With HSE06 hybrid DFT, we obtain for AuCuI4 (P4_2/m, No. 84) a volume of 40 Å³ per atom.
With r²SCAN+rVV10, we obtain for Na2Te4Zn3 (Ibam, No. 72) a volume of 29 Å³ per atom.
Calculations on (PH2Cl)(PCl3)(POCl3)·H2O (P1) with r²SCAN+rVV10 yield a volume of 22 Å³ per atom.
With r²SCAN+D4, we obtain for Cl4O7 (P1, No. 1) a volume of 18 Å³ per atom.
Calculations on tantalum oxydichloride (C2/m, No. 12) with DFT (PBE) yield a volume of 24 Å³ per atom.
With r2SCAN meta-GGA, we obtain for GdPdAl (P-62m) a volume of 20 Å³ per atom.
As measured, Tb2O3 (C2/m) has a volume of 14.19 Å³/atom (diffraction). With r2SCAN meta-GGA, we obtain for Tb2O3 (P-3m1) a volume of 14 Å³ per atom.
Calculations on LiMn4P3 (I-4m2, No. 119) with r²SCAN+rVV10 yield a volume of 18 Å³ per atom.
Calculations on Ba3In2Pb2 (Immm, No. 71) with r2SCAN meta-GGA yield a volume of 40 Å³ per atom.
With DFT (PBE), we obtain for AlLi2Sc (Fm-3m, No. 225) a volume of 17 Å³ per atom.
Calculations on double perovskite Ba2MgO6U with HSE06 hybrid DFT yield a volume of 15 Å³ per atom.
Calculations on AuGaTe2 (Ibam, No. 72) with r²SCAN+rVV10 yield a volume of 29 Å³ per atom.
Experiment gives Mg2SiO4 (Pnma) a volume of 10.34 Å³/atom (296 K, diffraction). Calculations on Mg2SiO4 (Fddd) with r2SCAN meta-GGA yield a volume of 10 Å³ per atom.
Calculations on TlCuSe (P63/mmc) with r²SCAN+rVV10 yield a volume of 23 Å³ per atom.
With r2SCAN meta-GGA, we obtain for Au5CaLu4 (Cmcm, No. 63) a volume of 23 Å³ per atom.
Calculations on Br3KNi (Pnma, No. 62) with r²SCAN+rVV10 yield a volume of 25 Å³ per atom.
Calculations on LaLuSe3 (Cmcm, No. 63) with r²SCAN+rVV10 yield a volume of 26 Å³ per atom.
Calculations on Pd2I5Br (Cc) with r²SCAN+rVV10 yield a volume of 32 Å³ per atom.
With r²SCAN+rVV10, we obtain for Ba5F10H2Se3 (P1, No. 1) a volume of 18 Å³ per atom.
In the lab, Ge (Fd-3m) shows a volume of 22.64 Å³/atom (298 K, diffraction). Calculations on Ge (I4/mcm) with DFT (PBE) yield a volume of 19 Å³ per atom.
With r²SCAN+D4, we obtain for AsCl2F7S (P2_1, No. 4) a volume of 17 Å³ per atom.
Calculations on CoMg2Ni3O6 (C2/m, No. 12) with r²SCAN+U yield a volume of 9 Å³ per atom.
In experiments on MnWO4 (P2/c), the volume is 11.50 Å³/atom (diffraction). Calculations on manganese tungsten oxide (C2, No. 5) with r²SCAN+U yield a volume of 14 Å³ per atom.
Experimentally, FeAsO4 (P21/c) has a volume of 12.36 Å³/atom (diffraction). Calculations on iron(III) arsenate (I-4, No. 82) with r²SCAN+U yield a volume of 18 Å³ per atom.